| crystal | symmetry | case | theory | remark | calculated E$_{gap}$ [eV] | experimental value |
|---|---|---|---|---|---|---|
| Rb$_3$MgTiBr$_9$ | P6$_3$22 | - | DD-r2SCANH with spin-orbit coupling | - | 4.00 | - |
| Cs$_2$SnP$_2$ | Ibam | - | HSE06 | - | 2.09 | - |
| Li$_2$MgNbO$_2$F$_3$ | Imm2 | - | HSE06 | - | 2.54 | - |
| Hf$_3$OS$_5$ | Cm | - | TASK | - | 2.03 | - |
| Na2Cu2SeS | P-6m2 | - | HSE06 | - | 1.22 | - |
| CdZnO$_2$ | P3m1 | - | HSE06 | - | 1.49 | - |
| LiHoSe$_2$ | R-3m | start: r²SCAN | GW (G0W0 from r2SCAN) | 4f levels left out | 3.03 | - |
| zinc-blende ZnS | F-43m | - | G0W0 with spin-orbit coupling | - | 3.71 | band gap 3.85 eV (zincblende, 19 K, measured value quoted from literature) |
| CdSbP | P4$_1$22 | - | HSE06 | - | 0.78 | - |
| Al$_3$BS$_6$ | Pmn2$_1$ | - | HSE06 | - | 3.05 | - |
| AlB4P4N | R3m | - | HSE06 | - | 1.88 | - |
| W$_4$Mo$_3$Te$_6$S$_8$ | P-3 | - | DD-r2SCANH with spin-orbit coupling | - | 0.98 | - |
| Lu$_2$CrTh$_3$O$_{12}$ | Cmmm | - | HSE06 | - | 3.46 | - |
| Na$_4$OI$_2$ | I4/mmm | - | r2SCAN+rVV10 | - | 3.03 | - |
| KInI$_2$ | Pnma | - | HSE06+D3 | - | 1.42 | - |
| MgBeSe$_2$ | P-4m2 | - | G0W0 with spin-orbit coupling | - | 4.45 | - |
| Cs2LiBi | P63/mmc | - | HSE06+D3 | - | 1.01 | - |
| MgSnO2F2 | Pmma | - | r²SCAN | - | 2.86 | - |
| Na$_4$CaBi$_2$ | I-42d | - | G0W0 with spin-orbit coupling | - | 1.03 | - |
| TiNb3Te3I5 | Cm | - | HSE06 | - | 1.09 | - |
| Pd$_3$SnO$_8$ | Pmn2$_1$ | - | HSE06 | - | 1.57 | - |
| LaTaO4 | Pbca | - | r2SCANh | - | 4.13 | - |
| Rb$_4$NaSn$_8$TeBr$_3$Cl$_{16}$ | P1 | - | HSEsol | - | 3.17 | - |
| ZnGeTeO6 | P312 | - | HSE06 | - | 3.93 | - |